Within MACE-MPA-0 (machine-learned potential), LaFe2C2 (lanthanum iron carbide) [I4/mmm] (+3% equibiaxial strain in (001)) is found to have a volume of 12.8 Å^3/atom.
Within r2SCAN meta-GGA, K3MoNaO8W [P3m1] (+0.5% [11-20] uniaxial strain) is found to have a volume of 17.1 Å^3/atom.
Ag5Ge (silver germanide) [C2/m] was studied in HISS, where its volume equals 17.6 Å^3/atom.
Within CHGNet 0.3.0 (machine-learned potential), In4N2PSb [P3m1] (-3% biaxial strain in the (0001) plane) (remark: doubtful: it relaxed to a cell whose proportions differ from the given one's by over 8%) is found to have a volume of 21.4 Å^3/atom.
In6N3PAs2 [P31m] (at 2 GPa) was studied in HSE06 hybrid DFT, where its volume equals 20.5 Å^3/atom.
CaScSe2 (calcium scandium selenide) [P4/mmm] was studied in r2SCAN meta-GGA, where its volume equals 23.0 Å^3/atom.
Within PET-MAD-S 1.6 (machine-learned potential), intermetallic CaTiPt2Al [I-4m2] is found to have a volume of 19.4 Å^3/atom.
Within HSE06 hybrid DFT, Ti2MoAlN2 (titanium molybdenum aluminum nitride) [Imm2] (P = 4 GPa) is found to have a volume of 11.7 Å^3/atom.
Within DFT-LDA, Ga4N3P [Cm] is found to have a volume of 13.4 Å^3/atom.
CaBi2ZrO6 (calcium bismuth zirconium oxide) [R3] (P = 1.5 GPa) was studied in DFT (PBEsol), where its volume equals 14.5 Å^3/atom.
Within r2SCAN meta-GGA, zincblende cadmium monosulfide is found to have a volume of 25.4 Å^3/atom. In the lab, it shows a volume of 24.81 Å³/atom (diffraction).
TiVMoPt [F-43m] was studied in optB88-vdW, where its volume equals 14.9 Å^3/atom.